DFT results

compound; symmetry; system; expt.; theory; result
NiCo; Fddd, No. 70; -; NiCo (Fm-3m): ordered moment = 1.8 μB (for Co, neutron diffraction); DFT (r2SCAN); "DOS within ~0.4 eV of E_F 0.829 states/eV per atom; spin polarisation of the electronic states near the Fermi level -68.09 %; max. Γ phonon freq. (computed cell) 293.0 cm⁻¹; largest local magnetic moment (spin contribution) 1.967 μ_B"
IrNi2Cu; P4/mmm, No. 123; -; -; DFT (LDA); DOS within ~0.4 eV of E_F 1.250 states/eV per atom
Ta9Sn2Pb; C2/m, No. 12; -; -; DFT (LDA); DOS within ~0.4 eV of E_F 0.698 states/eV per atom
Pd9AgAu2; P-3m1; -; -; WC; DOS within ~0.4 eV of E_F 1.268 states/eV per atom
Ta2Nb2V2AsP5; Cm, No. 8; -; -; rSCAN; DOS within ~0.4 eV of E_F 0.304 states/eV per atom
ZnAu; R-3m, No. 166; 4 + 4 superlattice; -; r²SCAN-L; DOS within ~0.4 eV of E_F 0.290 states/eV per atom
Sc4BiSb3Se4; I4mm, No. 107; -; -; hybrid DFT (HSE06); DOS within ~0.4 eV of E_F 0.364 states/eV per atom
Hf3SnSe8; P-3m1, No. 164; -; -; vdW-DF-cx; DOS within ~0.4 eV of E_F 0.210 states/eV per atom
Ba2Zn2GePb; Amm2; -; -; HISS; DOS within ~0.4 eV of E_F 0.228 states/eV per atom
MnGa4; Im-3m, No. 229; +1% biaxial strain in the (111) plane; unstrained MnGa4 (cubic PtHg4 type, Im-3m): ordered moment = 0.8 μB (for Mn, 1.5 K, neutron powder diffraction); rVV10; "DOS within ~0.4 eV of E_F 0.415 states/eV per atom; largest local magnetic moment (spin contribution) 1.132 μ_B"
CrMo2Ir6Zn3; Cmmm; -; -; LAK; DOS within ~0.4 eV of E_F 0.515 states/eV per atom
Sn4Ge3PbSi2; R3m, No. 160; -; -; DFT (r2SCAN); "DOS within ~0.4 eV of E_F 0.105 states/eV per atom; max. Γ phonon freq. (computed cell) 335.6 cm⁻¹; mixing enthalpy with respect to R3m Sn4Ge3Si3 and R3m Sn4Ge3Pb3 34.98 meV atom⁻¹"